Simulation summary

In the lab, bulk GdNbO4 (monoclinic fergusonite, C2/c) shows a band gap of 4.93 eV (powder, UV-vis diffuse reflectance). Calculations on the (010) facet of monoclinic gadolinium niobate (16.5-Å-thick slab) with HSE06 hybrid DFT yield a computed band-gap energy of 4.83 eV.
With DFT (PBEsol), we obtain for a neutral Ge-site vacancy in hexagonal Cu3SrGe2 (space group P63/mmc) (36-site supercell) an electronic density of states near the Fermi level (within about 0.4 eV) of 0.401 states/eV per atom.
With r2SCAN meta-GGA, we obtain for orthorhombic Al9WTi2 (space group Fmmm) a V/N of 15.3 Å³ per atom.
Calculations on a (100) slab of BeCN2 (around 9 Å in thickness, indices relative to the ordered structure's axes, outermost C exchanged for Ge) with sX-LDA yield a computed minimum vertical band gap of 1.339 eV.
Calculations on vanadium incorporated on the Mo sublattice (site 1 of 2) in monoclinic ordered Mg0.5Zn0.5MoO4 (space group P2) (1 of 4 replaced) with r2SCAN meta-GGA yield a cell length a of 4.641 Å, a lattice parameter b of 5.705 Å, a length of lattice vector c of 4.875 Å, an average distance from the dopant site to its 4 nearest neighbors of 1.788 Å and a change in cell volume per atom of -1.336 %.
With r2SCAN meta-GGA, we obtain for neutral Ir on the Fe site in rhombohedral IrFe3Sc2 (space group R-3m) (24-site supercell, all Δμ = 0 relative to the elemental phases) a formation enthalpy of -1.05 eV.
With r2SCAN meta-GGA, we obtain for orthorhombic Bi3Cu4Sr4Sb (space group Imm2) a calculated density of 6.865 g/cc, an average nearest-neighbour interatomic distance of 2.901 Å, a cell length a of 4.599 Å, a lattice parameter b of 17.87 Å, a length of lattice vector c of 7.967 Å and an average distance from Bi to its 3 nearest neighbors of 2.671 Å.
Calculations on Sc incorporated on the Zr sublattice in cubic RhZrBa2O6 (space group Fm-3m) (1 of 4 replaced) with r2SCAN meta-GGA yield an electronic density of states near the Fermi level (within about 0.4 eV) of 0.321 states/eV per atom, a spin polarization around the Fermi energy of -76.28 %, a net magnetic moment of the simulation cell (spin only) of 5 μB and a largest single-site spin moment (m_max) of 0.718 μB.
Calculations on the (100) surface of ScTaGa (space group P4/nmm) (9.7 Å film) with HSE06 hybrid DFT yield an electronic density of states near the Fermi level (within about 0.2 eV) of 0.636 states/eV per atom.
With HSE06 hybrid DFT, we obtain for the (001) facet of monoclinic Bi2Te2Se (space group P21/m) (11.9-Å-thick slab) a surface energy per unit area of 0.30 J/m^2.
With PET-OMat-S (machine-learned potential), we obtain for Ca4CdHg3Ge4 (space group I-42m) a formation energy of -0.39 eV per atom.
With HSE06 hybrid DFT, we obtain for the (001) facet of rock-salt potassium bromide (space group Fm-3m) (16.4-Å-thick slab) an optical absorption of the free-standing film at λ = 589 nm of 0.000 % and an optical absorption of the free-standing film at λ = 193 nm of 3.848 %.